DFT results

| Compound | Space group | Theory | Result | experiment |
|---|---|---|---|---|
| Si₅GeC₂Sn₂ | No. 8 | MACE-MPA-0 (machine-learned potential) | Hill-averaged shear modulus GH 37.77 GPa; Hill Young's modulus EH 98.80 GPa; maximum zone-centre vibrational frequency of the computational cell 628.2 cm-1; Si₅Ge₃Sn₂–Si₅C₃Sn₂ mixing energy (Cm endmembers as reference) 36.27 meV per atom; Poisson's ratio (Voigt–Reuss–Hill average) 0.308; empirically estimated Vickers hardness 5.703 GPa | - |
| alpha-quartz SiO2 | P3221 | rigid-ion Morse (force field) | Hill-averaged shear modulus GH 40.71 GPa; Hill Young's modulus EH 89.98 GPa; stiffness matrix element C11 86.56 GPa; stiffness matrix element C12 8.80 GPa; stiffness matrix element C13 11.73 GPa; stiffness matrix element C33 106.2 GPa | shear modulus = 45 GPa (quartz), Young's modulus = 76 GPa (quartz, single crystal, whisker, tensile along whisker axis), C11 = 86.83 GPa (α-quartz), C12 = 7.04 GPa (quartz, trigonal, single crystal, 298 K), C13 = 11.8 GPa (at 303 K, by resonant ultrasound spectroscopy, on single crystals), C33 = 106.1 GPa (α (trigonal), single crystal, 298 K) |
| SnGe₇Si₄ | No. 6 | PBEsol | Hill-averaged shear modulus GH 49.22 GPa; Hill Young's modulus EH 120.7 GPa; Poisson's ratio (Voigt–Reuss–Hill average) 0.226; empirically estimated Vickers hardness 7.432 GPa | - |
| TaNbO₅ | No. 8 | PET-OMat-S (machine-learned potential) | Hill-averaged shear modulus GH 23.02 GPa; Hill Young's modulus EH 62.05 GPa; Nb₂O₅–Ta₂O₅ mixing energy (C2/m endmembers as reference) 2.493 meV per atom; Poisson's ratio (Voigt–Reuss–Hill average) 0.348; longitudinal wave speed cL in a polycrystal 4.692 km s⁻¹; transverse sound velocity vt of the polycrystalline aggregate 2.267 km s⁻¹ | - |
| Cd2Si2SbPAs2 | C2 | HSE06 | Hill-averaged shear modulus GH 34.56 GPa; Hill Young's modulus EH 88.54 GPa; CdSiPAs–CdSiSbAs mixing energy (I212121 endmembers as reference) 2.872 meV per atom; Poisson's ratio (Voigt–Reuss–Hill average) 0.281; longitudinal wave speed cL in a polycrystal 4.800 km s⁻¹; transverse sound velocity vt of the polycrystalline aggregate 2.650 km s⁻¹ | - |
| NaRhS₂ | No. 164 | PBEsol | Hill-averaged shear modulus GH 37.21 GPa; Hill Young's modulus EH 95.50 GPa; stiffness matrix element C11 153.6 GPa; stiffness matrix element C12 57.07 GPa; stiffness matrix element C13 41.37 GPa; stiffness matrix element C33 96.50 GPa | - |
| Al₂InSi₃C₃N₃ | No. 157 | PBEsol | Hill-averaged shear modulus GH 128.3 GPa; Hill Young's modulus EH 316.3 GPa; maximum zone-centre vibrational frequency of the computational cell 791.6 cm-1; AlSiCN–InSiCN mixing energy (P3m1 endmembers as reference) -14.22 meV per atom; Poisson's ratio (Voigt–Reuss–Hill average) 0.233; empirically estimated Vickers hardness 19.37 GPa | - |
| AlIn₅Ga₂Te₄Se₄ | No. 6 | PET-MAD-S 1.6+D3(BJ) (machine-learned potential) | Hill-averaged shear modulus GH 15.68 GPa; Hill Young's modulus EH 39.59 GPa; maximum zone-centre vibrational frequency of the computational cell 365.9 cm-1; In₃GaTe₂Se₂–Al₃GaTe₂Se₂ mixing energy (R3m endmembers as reference) -3.074 meV per atom; Poisson's ratio (Voigt–Reuss–Hill average) 0.262 | - |
| BaSr₂Te₂S | No. 15 | MACE-MPA-0 (machine-learned potential) | Hill-averaged shear modulus GH 22.31 GPa; Hill Young's modulus EH 55.50 GPa; maximum zone-centre vibrational frequency of the computational cell 191.7 cm-1; BaSr₂S₃–BaSr₂Te₃ mixing energy (C2/c endmembers as reference) 30.53 meV per atom; Poisson's ratio (Voigt–Reuss–Hill average) 0.244; longitudinal wave speed cL in a polycrystal 3.821 km s⁻¹ | - |
| K₂Sb₂STe₃ | No. 1 | PET-OMat-S (machine-learned potential) | Hill-averaged shear modulus GH 5.59 GPa; Hill Young's modulus EH 14.35 GPa; maximum zone-centre vibrational frequency of the computational cell 322.0 cm-1; Poisson's ratio (Voigt–Reuss–Hill average) 0.283; longitudinal wave speed cL in a polycrystal 2.189 km s⁻¹; transverse sound velocity vt of the polycrystalline aggregate 1.205 km s⁻¹ | - |
| Mn4CuAl5 | P4/mmm | MACE-MPA-0 (machine-learned potential) | Hill-averaged shear modulus GH 63.71 GPa; Hill Young's modulus EH 165.0 GPa; stiffness matrix element C11 225.1 GPa; stiffness matrix element C12 72.82 GPa; stiffness matrix element C13 117.0 GPa; stiffness matrix element C33 149.2 GPa | - |
| CrIr₃ | No. 194 | SevenNet-0 (machine-learned potential) | Hill-averaged shear modulus GH 76.83 GPa; Hill Young's modulus EH 212.6 GPa; stiffness matrix element C11 408.3 GPa; stiffness matrix element C12 254.0 GPa; stiffness matrix element C13 238.4 GPa; stiffness matrix element C33 457.6 GPa | - |